With DFT-PBE, we obtain for NbMoGe$_2$Si$_2$ (space group F222) a mean atomic volume of 15 Å^3/atom. With DFT-PBEsol, we obtain for Be$_2$RuPt (space group P4/mmm) (at 8 GPa) a mean atomic volume of 10 Å^3/atom. With PET-OMat-S (machine-learned potential), we obtain for NbVMoO8 (space group Cm) a mean atomic volume of 14 Å^3/atom. Calculations on Al$_2$SnO$_5$ (space group P-1) (+1.6% biaxial strain in the (001) plane) with DFT-PBE yield a mean atomic volume of 11 Å^3/atom. With DFT-PBEsol, we obtain for ordered Sn$_{0.125}$Ge$_{0.875}$ (space group P3m1) a mean atomic volume of 25 Å^3/atom. With MACE-MPA-0 (machine-learned potential), we obtain for ordered W$_{0.5}$Mo$_{0.5}$O$_2$ (space group Cmmm) (remark: doubtful: it relaxed to a cell whose proportions differ from the given one's by over 8%) a mean atomic volume of 13 Å^3/atom. With rev-vdW-DF2, we obtain for β-NiAs$_2$ (+1.6% biaxial strain in the (001) plane) a mean atomic volume of 17 Å^3/atom. In experiments on unstrained NiAs2 (Pnnm), the volume is 16.29 Å³/atom (diffraction). Calculations on NbWSi$_4$ (space group C2/m) (-3% biaxial strain in the (001) plane) with DFT-PBEsol yield a mean atomic volume of 13 Å^3/atom. With PET-OMat-S (machine-learned potential), we obtain for CoNi3Si8 (space group Pm-3m) (-0.5% biaxial strain in the (111) plane) a mean atomic volume of 13 Å^3/atom. With PET-MAD-S 1.6 (machine-learned potential), we obtain for AgSn$_2$As$_2$ (space group R-3m) a mean atomic volume of 24 Å^3/atom. With PET-MAD-S 1.6 (machine-learned potential), we obtain for LiInTe$_2$ (space group P3m1) (+1.5% biaxial strain in the (0001) plane) a mean atomic volume of 34 Å^3/atom. Calculations on ZrTa$_3$Nb$_4$N$_8$ (space group P3m1) (at 6 GPa) with DFT-PBE yield a mean atomic volume of 11 Å^3/atom. Calculations on 2H-WSSe (space group P6$_3$mc) with rev-vdW-DF2 yield a mean atomic volume of 19 Å^3/atom. With DFT-PBEsol, we obtain for La$_2$FeAlO$_6$ (space group R-3) (remark: doubtful: the run may have ended in a false, metastable or unconverged electronic or spin state) a mean atomic volume of 11 Å^3/atom. With PBE+D3(BJ), we obtain for S1 Se1 Te2 V2 (space group No. 156) a mean atomic volume of 20 Å^3/atom. Calculations on SnGe$_2$SiO$_8$ (space group P3) with DFT-PBEsol yield a mean atomic volume of 18 Å^3/atom.